With r2SCAN meta-GGA, we obtain for MoZrN₂ (P4/mmm) (ISPIN = 1) an average volume per atom of 11 Å^3/atom.

Calculations on VBiCaO₅ (Pbca) with r2SCAN+U yield a bulk modulus B of 76 GPa.

Calculations on a (2 1 1) slab of ZnLiSb (F4̄3m) with r2SCAN meta-GGA yield a surface energy σ of 0.6 J m⁻².

Calculations on Ba₃BO₃P (P6₃/mmc) with r2SCAN meta-GGA yield a net magnetization of 0.0 μB/atom.

Calculations on Ca₂Sr₂P₂O (I4/mmm) with the RPA on formation and cohesion (on r2SCAN's orbitals) yield a RPA cohesive energy of 4.08 eV/atom and an energy of formation from the elements within the RPA of -1.89 eV/atom.

With r2SCAN meta-GGA, we obtain for Bi₂Th₃N₂ (I4/mmm) a mass per unit volume of 10.57 g/cm³, an energy above the convex hull of competing phases of 73 meV per atom, a cohesive energy of 5.98 eV/atom and a DOS at the Fermi level of 0.31 per eV per atom.

Calculations on B2 PdCa with r2SCAN meta-GGA yield a formation energy per atom of -0.7 eV/atom.

With r2SCAN+rVV10, we obtain for SrPd3O4 (Pm-3n) a net magnetization of 0.0 μB/atom.

Calculations on defect chalcopyrite Ga₂MnSe₄ with HSE06 hybrid DFT yield an average volume per atom of 26 Å^3/atom. Experimentally, it has a volume of 24.76 Å³/atom (diffraction).

Calculations on the (110) surface of Mn2Fe (I4/mmm) with r2SCAN meta-GGA yield an electron work function of 4.4 eV.

With HSE06 hybrid DFT, we obtain for Na₂Te₂ (P6₃/mmc) a formation energy per atom of -0.8 eV/atom. When NaTe (phase not stated) is measured, the formation enthalpy is -173.3 kJ/mol, or -0.8981 eV/atom.

With diffusion Monte Carlo on cohesion (with LDA's fixed nodes), we obtain for SiO₂ (Cm) an atomisation energy per atom calculated with diffusion QMC of 6.487 eV/atom. Experiment gives SiO2 (quartz, P3121) a cohesive energy of 446 kcal/mol (298 K).